Computed values

DD-r2SCANH with spin-orbit coupling run on LaBiAl2O6 (Imm2) finished: calculated band gap = 4.87 eV
G0W0 with spin-orbit coupling run on ZnSiAsP (I2_12_12_1) finished: calculated band gap = 1.92 eV
hybrid DFT (HSE06) run on BaAu2SiSe4 (C2221) finished: calculated band gap = 1.61 eV
DFT (r2SCAN) run on ordered Ge0.25Si0.75 (P-4m2) finished: calculated band gap = 0.55 eV
hybrid DFT (HSE06) run on BaW2O6 (C2/m) finished: calculated band gap = 2.50 eV
DD-r2SCANH with spin-orbit coupling run on thorium(IV) silicate (I4_1/amd) finished: calculated band gap = 8.44 eV
hybrid DFT (HSE06) run on K2HgSiTe4 (I-42m) finished: calculated band gap = 1.48 eV
an optimally tuned hybrid with spin-orbit coupling run on rosiaite-type lead metaantimonate finished: calculated band gap = 3.87 eV; vs experiment: band gap 3.54 eV (powder, UV-vis diffuse reflectance)
r2SCAN+rVV10 run on SbB3O6 (C2) finished: calculated band gap = 4.33 eV
hybrid DFT (HSE06) run on Bi2SeS2 (R-3m) finished: calculated band gap = 1.62 eV
hybrid DFT (HSE06) run on KTlGeS3 (C2/m) finished: calculated band gap = 2.44 eV
hybrid DFT (HSE06) run on ordered ZnTe0.2Se0.8 (I-4m2) finished: calculated band gap = 2.13 eV
r2SCAN+rVV10 run on Cu9In11Se20 (I-4) finished: calculated band gap = 0.16 eV
DFT (r2SCAN) run on Y2Ir2Ge (C2/c) finished: calculated band gap = 0.00 eV
DD-RSH-CAM with spin-orbit coupling run on Ag2ZnSiO4 (Pc) finished: calculated band gap = 3.62 eV
hybrid DFT (HSE06) run on Lu3In5O12 (Ia-3d) finished: calculated band gap = 3.23 eV
DFT (r2SCAN) run on Sr2CuGa3 (Fmmm) finished: calculated band gap = 0.00 eV
DFT (r2SCAN) run on CaGeF6 (R-3) finished: calculated band gap = 7.42 eV
HSE06+D3 run on PbCu2SiS4 (P3_221) finished: calculated band gap = 2.30 eV; vs experiment: PbCu2SiS4 (α, trigonal): band gap 1.69 eV
hybrid DFT (HSE06) run on barium holmium niobate (Fm-3m) (remark: 4f levels left out) finished: calculated band gap = 4.49 eV
DFT (r2SCAN) run on Ruddlesden-Popper Sr3Fe2O6 finished: calculated band gap = 1.85 eV
GW (G0W0 from r2SCAN) run on double perovskite Ba2ScNbO6 (Fm-3m), start: r²SCAN finished: calculated band gap = 4.64 eV
DD-RSH-CAM with spin-orbit coupling run on In2AlP3 (Imm2) finished: calculated band gap = 2.19 eV
an optimally tuned hybrid with spin-orbit coupling run on La2GaN3 (C2/c) finished: calculated band gap = 2.59 eV
hybrid DFT (HSE06) run on Nd2HgO4 (C2/m) (remark: 4f levels left out) finished: calculated band gap = 3.76 eV
hybrid DFT (HSE06) run on Mg3ZnO4 (I4/mmm) finished: calculated band gap = 4.47 eV
hybrid DFT (HSE06) run on TiSn(BO3)2 (R-3) finished: calculated band gap = 3.35 eV
hybrid DFT (HSE06) run on pyrochlore Sm2Pt2O7 (remark: 4f levels left out) finished: calculated band gap = 2.82 eV
DFT (r2SCAN) run on NdCd4O(BO3)3 (Cm) (remark: 4f levels left out) finished: calculated band gap = 2.57 eV
r2SCANh run on K2CuSb (Cmcm) finished: calculated band gap = 1.83 eV
hybrid DFT (HSE06) run on BaZn2(BO3)2 (P212121) finished: calculated band gap = 5.21 eV
an optimally tuned hybrid with spin-orbit coupling run on Be2Ge2As3P (C2) finished: calculated band gap = 1.31 eV